{"formula": "CdZnO2", "sg": "No. 26", "case": "(010)-plane biaxial strain: +2.25%", "xc": "PET-OMat-S (machine-learned potential)", "energy relative to the unstrained cell [meV/atom]": 5.338, "mean in-plane stress, positive in tension [GPa]": 2.613}
{"formula": "Pb2SnTiO6", "sg": "No. 225", "xc": "PBE", "density [g/cm³]": 8.512, "mean distance to the nearest neighbour [Å]": 2.161, "lattice constant a [Å]": 8.084, "mean distance from the Sn site to its 6 nearest neighbours [Å]": 2.067}
{"formula": "Cd4Zn2S3Se3", "sg": "No. 156", "xc": "PBEsol+U", "hole mass (harmonic mean over directions) [m_e]": 0.292}
{"formula": "Al3B5N8", "sg": "No. 25", "xc": "r2SCAN", "remark": "doubtful", "hole mass (harmonic mean over directions) [m_e]": 1.098}
{"formula": "TaVO5", "sg": "No. 10", "xc": "PBEsol", "lattice constant a [Å]": 3.803, "lattice constant b [Å]": 3.606, "lattice constant c [Å]": 12.46, "density [g/cm³]": 6.112, "mean distance to the nearest neighbour [Å]": 1.816, "β of the conventional cell [°]": 97.30}
{"formula": "CdHgS2", "sg": "No. 156", "xc": "PBE", "lowest optical phonon at the zone centre (negative if imaginary) [cm⁻¹]": 31.93}
{"formula": "Sc3AlN4", "sg": "No. 166", "xc": "r2SCAN", "bulk modulus [GPa]": 224}
{"formula": "anatase TiO2", "case": "uniaxial strain ∥ [001]: -1.2%", "xc": "rev-vdW-DF2", "volume [Å³ per atom]": 11.5, "expt.": "unstrained TiO2 (I41/amd): volume = 11.37 Å³/atom (298 K, diffraction)"}
{"formula": "RuWO5", "sg": "No. 38", "xc": "r2SCAN", "remark": "doubtful: it includes the strain energy of another functional's geometry", "energy of formation [eV per atom]": -1.71}
{"formula": "ZrPtSi2", "sg": "No. 26", "xc": "PW91", "volume [Å³ per atom]": 16.9}
{"formula": "WReO6", "sg": "No. 123", "case": "under 6 GPa", "xc": "PBE", "volume [Å³ per atom]": 13.5}
{"formula": "MoSiC2", "sg": "P63mc", "xc": "PET-OMat-S (machine-learned potential)", "remark": "without LO-TO splitting", "top optical phonon [cm⁻¹]": 762}
{"formula": "CuF2", "case": "sheet, +2.4% biaxial strain in its plane", "xc": "PBEsol+U", "hole mass (harmonic mean over directions) [m_e]": 1.919, "largest spin moment on one atom [μB]": 0.789}
{"formula": "PbCdSSe", "sg": "No. 25", "xc": "PBE", "density [g/cm³]": 6.519, "mean distance to the nearest neighbour [Å]": 2.742, "lattice constant a [Å]": 4.320, "lattice constant b [Å]": 5.746, "lattice constant c [Å]": 4.419, "mean distance from the Cd site to its 2 nearest neighbours [Å]": 2.566}
{"formula": "Bi4SSeTe4", "sg": "No. 12", "case": "under 8 GPa", "xc": "PBE+D3(BJ)", "volume [Å³ per atom]": 27.3}
{"formula": "Cs2CdPbBr6", "sg": "Fm-3m", "case": "+2% biaxial strain in the (001) plane, other dimensions held", "xc": "PBE", "theoretical band gap [eV]": 1.74}
{"formula": "ReSeTe", "sg": "P-3m1", "xc": "PBE", "net moment [μB per atom]": 0.26}
{"formula": "β-BiI", "sg": "No. 12", "case": "uniaxial [100] strain of +3%, laterally clamped", "xc": "PBE+D3(BJ)", "mean distance to the nearest neighbour [Å]": 3.094, "shortest distance from Bi to its first shell of neighbours [Å]": 3.043, "longest distance from Bi to its first shell of neighbours [Å]": 3.135}
{"formula": "HfZrN2", "sg": "No. 123", "xc": "r2SCAN", "lowest optical phonon at the zone centre (negative if imaginary) [cm⁻¹]": 175.9}
{"formula": "MoNbN2", "sg": "No. 187", "xc": "PBE", "density of states within about 0.2 eV of the Fermi level [states/eV per atom]": 0.450, "mean Fermi velocity [10⁵ m/s]": 3.986}
{"formula": "K6FeO4", "sg": "No. 186", "xc": "r2SCAN", "net moment [μB per atom]": 0.43}
{"formula": "CsMnGeO4", "sg": "No. 33", "xc": "PBE+U", "net moment [μB per atom]": 0.57}
{"formula": "α-B", "sg": "R-3m", "case": "+1.5% uniaxial strain along [1-100], other dimensions held", "xc": "LDA", "theoretical band gap [eV]": 1.57, "expt.": "unstrained B (phase not stated): band gap = 1.6 eV"}
{"formula": "AuCu3-type MgPd3", "xc": "PBEsol", "volume [Å³ per atom]": 14.9}